Calculated properties

| crystal | symmetry | case | functional | remark | atomic volume [A^3/atom] | experimental value |
|---|---|---|---|---|---|---|
| Mg3Sb2 | P-3m1 | -1% uniaxial strain along [11-20] | PET-MAD-S 1.6+D3(BJ) (machine-learned potential) | - | 25.4 | unstrained Mg3Sb2 (P-3m1): volume 26.18 Å³/atom (diffraction) |
| HgZnS2 | P3m1 | - | DFT-PBE | - | 23.4 | - |
| body-centered cubic rubidium | - | ε_biax = -1.6% in the (001) plane | DFT (r2SCAN) | doubtful: the k-mesh, or the interpolation on it, may be too coarse | 95.5 | unstrained Rb (Im-3m): volume 88.23 Å³/atom (77 K, diffraction) |
| Nb3MoN4 | P-6m2 | - | AM05 | - | 10.3 | - |
| indium (In) | Cmce | - | PET-MAD-S 1.6 (machine-learned potential) | - | 28.7 | In (I4/mmm): volume 25.49 Å³/atom (diffraction) |
| hexagonal zinc sulphide | - | +0.8% axial strain in the [0001] direction | DFT-PBEsol | - | 19.2 | unstrained ZnS (P63mc): volume 19.81 Å³/atom (diffraction) |
| alpha-quartz silica | P3_121 | ε_biax = -1% in the (0001) plane | BKS (force field) | - | 12.5 | unstrained SiO2 (P3121): volume 12.56 Å³/atom (diffraction) |
| SrCa3Te4 | Pm-3m | - | PET-OMAD-S (machine-learned potential) | - | 32.4 | - |
| YTiN2 | P4/mmm | - | DFT-PBEsol | - | 11.8 | - |
| TiRu2Ta | P4/mmm | - | DFT-PBEsol | - | 14.8 | - |
| CuAu-I GaAlAs2 | - | - | PET-OMat-S (machine-learned potential) | - | 23.7 | - |
| B2 cobalt aluminide | - | under 5 GPa pressure | MEAM (force field) | - | 11.4 | - |